formula  symmetry  case  method  remark  result  experiment
In2BaLiI5  #36  -  r2SCAN+rVV10  -  mean atomic volume 38.3 Å^3/atom  -
cation-initiated AlSb on AlGa3Sb4 under −0.6% strain  -  -  HSE06 with PBE spin-orbit shift and PBE potential alignment  positive if it keeps its carrier in the second material  ΔE_v 0.287 eV; CBM offset 0.318 eV  -
Cu2Tl2GeS4  #72  (0 0 1) face  r2SCAN+rVV10  -  ionization potential (semilocal DFT) 3.86 eV; χ (semilocal DFT) 3.11 eV  -
RhCuRb2Cl6  #164  -  r2SCAN+rVV10  -  ρ 3.79 g/cm³; E_compound − E_competing phases 12 meV atom⁻¹; cohesive energy 3.40 eV/atom  -
Rh3LaB2  #191  -  DFT-PBE  -  E_compound − E_competing phases 14 meV atom⁻¹  -
BaNa4O3  #146  -  DFT (r2SCAN)  -  magnetic moment 0.00 μ_B/atom  -
PtGdGe  #62  (0 1 0) face  RPBE  -  RPBE ΔE_ads(*N) -0.38 eV  -
Co2UGe2  #139  -  DFT (r2SCAN)  -  mean atomic volume 16.0 Å^3/atom  volume 15.81 Å³/atom (diffraction)
CsBr2F  #187  -  DFT (r2SCAN)  -  magnetic moment 0.00 μ_B/atom  -
Ti–GaAs(110) junction with 3 ML of BeTe inserted at the interface  -  -  DFT-PBEsol  -  log10 of the midgap density of states 13.10 per eV and cm²; work of separation per unit area 0.929 J/m2  -
SnY2CaC  #123  -  DFT (r2SCAN)  -  mean atomic volume 23.8 Å^3/atom  -
ZrSiS (zirconium silicon sulfide)  #129  -  r2SCAN+rVV10  -  calculated energy gap 0.00 eV  band gap 0 eV (tetragonal layered, metallic, no gap)
BaAl2O(BO3)2  R32  -  r2SCAN+rVV10  -  magnetic moment 0.00 μ_B/atom  -
Pd5Ca  #65  -  DFT (r2SCAN)  -  magnetic moment 0.00 μ_B/atom  -
ZrVP  Pnma  (101) surface  DFT (r2SCAN)  -  work function 3.48 eV  -
4H polytype of SiC containing 10^17 Al dopant atoms/cm³ after growth at 1425 °C with anion share 0.8  -  -  VASP (PBEsol with hybrid band edges)  an upper limit  compensating charge density (log10 of the value in cm⁻³) 12  -
Pd2BaGe2  #139  (0 0 1) face  r2SCAN+rVV10  -  surface formation energy 0.95 J/m2  -
Tl8Sm7InSe16  C2/m  no spin  r2SCAN+rVV10  4f levels left out  calculated energy gap 0.41 eV  -
TiCaN2  #129  -  DFT (r2SCAN)  -  ρ 3.58 g/cm³; E_compound − E_competing phases -92 meV atom⁻¹; cohesive energy 5.73 eV/atom  -
Ga5NiU  #123  H at an interstitial site (H_i)  DFT (r2SCAN)  -  binding energy of a single interstitial H atom -0.41 eV; lattice volume expansion due to a single hydrogen interstitial 2.5 Å3; change in total magnetic moment of the cell on adding one H atom 0.00 Bohr magnetons  -
NaSrAlTeO6  I-4  -  DFT (r2SCAN)  -  E_form -2.29 eV/atom  -
TiNaRbO3  #63  -  DFT (r2SCAN)  -  mean atomic volume 14.9 Å^3/atom  -
Hf2In2N  P-3m1  (0001) surface  DFT (r2SCAN)  on (0001), nearest to In  r2SCAN H2(g) dissociative chemisorption barrier 0.75 eV; E_TS(H2 dissociation, r²SCAN) 0.75 eV; r2SCAN dissociative adsorption energy of H2 (adjacent fragments) 0.04 eV  -
Ag2Pt  #164  -  DFT (r2SCAN)  -  ρ 13.92 g/cm³; E_compound − E_competing phases 0 meV atom⁻¹; cohesive energy 3.85 eV/atom; DOS at the Fermi level 0.35 per eV per atom  -